As measured, AlF3 (R-3c) has a band gap of 11.0 eV (approximate value). With sX-LDA, we obtain for alpha-AlF3 (R-3c) a calculated band gap of 10.45 eV.
With PBEsol, we obtain for AgCaScF6 (silver calcium scandium fluoride) (P3) a calculated band gap of 3.48 eV.
Calculations on Ga3NP2 (P6_3mc) (in the Al3NP2 lattice) with r²SCANh yield a calculated band gap of 0.20 eV.
With HSE06, we obtain for ordered W2.5Mo0.5Si (P-4m2) a calculated band gap of 0.00 eV.
Calculations on Ca2HfNbN4 (calcium hafnium niobium nitride) (P2/m) with LDA yield a calculated band gap of 0.00 eV.
With r2SCAN, we obtain for SrZnOTe (P63mc) (-1.5% biaxial strain in the (10-10) plane) a calculated band gap of 2.51 eV.
With r2SCAN, we obtain for L12 Ni3Fe (Pm-3m) (-1.2% biaxial strain in the (001) plane) a calculated band gap of 0.00 eV.
As measured, NaSnAs (P63mc) has a band gap of 0.65 eV (powder, diffuse reflectance). Calculations on NaSnAs (sodium tin arsenide) (P3m1) with HSE06 yield a calculated band gap of 0.86 eV.
Calculations on ordered MgHf0.5Zr0.5Au2 (P4/mmm) with LDA yield a calculated band gap of 0.00 eV.
Calculations on intermetallic TiTaNbRh (F-43m) with HSEsol yield a calculated band gap of 0.00 eV.
With LDA, we obtain for Zn2Sn2Bi3As (C2) a calculated band gap of 0.00 eV.
In experiments on unstrained InGaO3 (β-Ga2O3 type, C2/m), the band gap is 3.3 eV (approximate). Calculations on InGaO3 (indium gallium oxide) (R3c) (+1.5% biaxial (0001) strain at constant perpendicular cell length) with AM05 yield a calculated band gap of 1.55 eV.
With PBEsol, we obtain for TaNb2As5 (tantalum niobium arsenide) (Cmc2_1) a calculated band gap of 0.00 eV.
With HSE06, we obtain for HgTl2PbCl4 (mercury thallium lead chloride) (C2/m) a calculated band gap of 2.46 eV.
With PBEsol, we obtain for ordered Sc0.25In0.25Al0.5N (P-4m2) (+2.4% biaxial (100) strain at constant perpendicular cell length) a calculated band gap of 1.58 eV.
Experiment gives YTaO4 (C2/c) at ambient pressure a band gap of 5.0 eV (transmittance). With HSE06, we obtain for M-yttrium tantalate (pressurized to 1.5 GPa) a calculated band gap of 5.74 eV.